Calculated properties

1. Hf4GaC3 (P63/mmc), B substituting for C (site 2 of 2), 1 in 18: r2SCAN substitution energy 1.36 eV
2. La3RhZn3Ge2 (P-62m): PBEsol+DMFT largest lasting moment of a d shell in the paramagnet 0.000 μB, largest instantaneous moment of a d shell 1.139 μB, mass enhancement of the quasiparticles 1.010
3. rhombohedral PbReF₆ (R3̄, no. 148): r2SCAN largest spin moment on one atom 1.776 μB
4. MgCu2Se2 (R-3m), (10-11) surface, 10.0 Å film: r2SCAN calculated smallest direct gap 0.946 eV
5. rhombohedral Zn₄SSeTe₂ (R3m, no. 160), Br at the Se position (BrSe) (site 2 of 2), 1 in every 6 substituted: LDA (remark: doubtful: it includes the strain energy of another functional's geometry) substitution energy 0.97 eV
6. cubic LaAgZn₂ (Fm3̄m, no. 225), neutral vacancy on the La sublattice (VLa), 32-atom supercell, referenced to the pure elements: LDA (remark: doubtful: it includes the strain energy of another functional's geometry) formation energy 1.50 eV
7. tetragonal Pd₉In₂Sb (P4/mmm, no. 123), Ag at the In position (AgIn), 1 in every 8 substituted: r2SCAN lattice constant a 3.993 Å, lattice constant c 12.05 Å, mean distance from the doped site to its 12 nearest neighbours 2.842 Å, change in volume per atom -0.225 %
8. monoclinic Mo₃S₂SeTe₃ (Cm, no. 8), 2D form, layer count 1: HISS calculated smallest direct gap 1.806 eV
9. A-site-ordered spinel CuGaCr₄S₈: PBEsol (remark: not the ground state; doubtful: the moment doesn't fit the electron count, so bands are partly filled on this k-mesh) density of states within about 0.4 eV of the Fermi level 0.272 states/eV per atom, spin polarisation near the Fermi level 75.01 %, largest spin moment on one atom 2.700 μB [experimental value: ordered moment 2.47 μB (for Cr, 2 K, powder neutron diffraction)]
10. tetragonal Sr₂IrN₂ (001) (I4/mmm, no. 139), slab thickness = 12.4 Å: r2SCAN calculated band gap 0.00 eV
11. monoclinic Lu₂TaNbO₈ (C2, no. 5): HSE06 calculated band gap 5.34 eV
12. trigonal TiTaC₂ (101̄0) (P3̄m1, no. 164), slab thickness = 3.6 Å: r2SCAN calculated band gap 0.00 eV
13. La2Pd6Sn (P-3), neutral Pd interstitial, 27-atom cell: TM (remark: doubtful: the average over energy may be far from the value at the Fermi level itself, and can even change the other way) density of states within about 0.4 eV of the Fermi level 0.482 states/eV per atom
14. BaPd2Sb2 (P4/nmm), (100) surface, 4.7 Å film: HSE06 (remark: doubtful: it includes the strain energy of another functional's geometry) surface energy 0.59 J/m²
15. tetragonal MnCoNi₂ (100) (I4/mmm, no. 139), slab thickness = 6.9 Å: HSE06 (remark: doubtful: it includes the strain energy of another functional's geometry) surface energy 1.43 J/m²
16. hexagonal Ba₃CaRu₂O₉ (P6₃/mmc, no. 194): HISS (remark: not the ground state) calculated widest gap near the Fermi level 1.857 eV, calculated gap between filled and empty levels 1.857 eV, largest spin moment on one atom 1.232 μB
17. L21 TiNi₂Sn (110), slab thickness = 4.3 Å: r²SCAN+rVV10 work function 4.58 eV
18. tetragonal Sr₂PdNi₃Sn₄ (P4̄m2, no. 115), neutral antisite Ni on the Sn sublattice (NiSn) (site 3 of 3), simulation box of 30 atoms: LDA density of states within about 0.4 eV of the Fermi level 0.660 states/eV per atom
19. Zr2Pt2Te2SSe5 (Pm): rev-vdW-DF2 formation energy -0.81 eV per atom
20. cubic NbCo₄Ni (F4̄3m, no. 216), neutral antisite Ni on the Co sublattice (NiCo), 24-atom supercell, referenced to the pure elements: AM05 (remark: doubtful: it includes the strain energy of another functional's geometry) formation energy -0.12 eV
21. NaMnO4 (P21/c), neutral O vacancy (site 4 of 4), 24-atom cell: HSE06 calculated gap between filled and empty levels 2.215 eV, net spin moment of the cell 2 μB, largest spin moment on one atom 0.826 μB
22. trigonal Al₂GaB₃N₆ (101̄0) (P31m, no. 157), slab thickness = 4.3 Å: PBEsol ionization potential 5.00 eV
23. TlCdZrF7 (Cmcm), Zn substituting for Cd, 1 in 4: HSE06 calculated widest gap near the Fermi level 6.385 eV, calculated gap between filled and empty levels 6.385 eV
24. tetragonal Sc₂AuAg₃ (P4mm, no. 99), In at the Au position (InAu), 1 in every 4 substituted: r2SCAN (remark: doubtful) substitution energy 0.86 eV
25. cubic Zr (110) (Fm3̄m, no. 225), slab thickness = 14.2 Å: r2SCAN surface energy 1.74 J/m² [experimental value: Zr (α (hcp), P63/mmc): mean surface energy 1.9 J/m²]
26. orthorhombic ZrMoO₄ (100) (Cmmm, no. 65), slab thickness = 10.0 Å: r2SCAN work function 4.87 eV
27. graphite (C) (P6₃/mmc, no. 194), substitutional Al (AlC) (site 1 of 2), 1 in every 48 substituted: rVV10 (remark: doubtful: the moment doesn't fit the electron count, so bands are partly filled on this k-mesh) net spin moment of the cell 0.701 μB, largest spin moment on one atom 0.036 μB
28. AuCu I, Zn at the Cu position (ZnCu), 1 in every 16 substituted: r2SCAN density of states within about 0.4 eV of the Fermi level 0.276 states/eV per atom
29. monoclinic BiBO₃ (100) (P2₁/c, no. 14), slab thickness = 12.4 Å: PBEsol ionization potential 5.73 eV
30. hexagonal ZrNi₃Ge₂ (P6₃/mmc, no. 194): LDA density of states within about 0.4 eV of the Fermi level 0.640 states/eV per atom
31. orthorhombic SrCu₃O₄ (Cmmm, no. 65): HSE06 (remark: doubtful) calculated widest gap near the Fermi level 2.662 eV, calculated gap between filled and empty levels 2.662 eV, largest spin moment on one atom 0.651 μB
32. tetragonal HfCu₄Zn₄ (110) (I4/mmm, no. 139), slab thickness = 11.9 Å: N12 density of states within about 0.2 eV of the Fermi level 0.446 states/eV per atom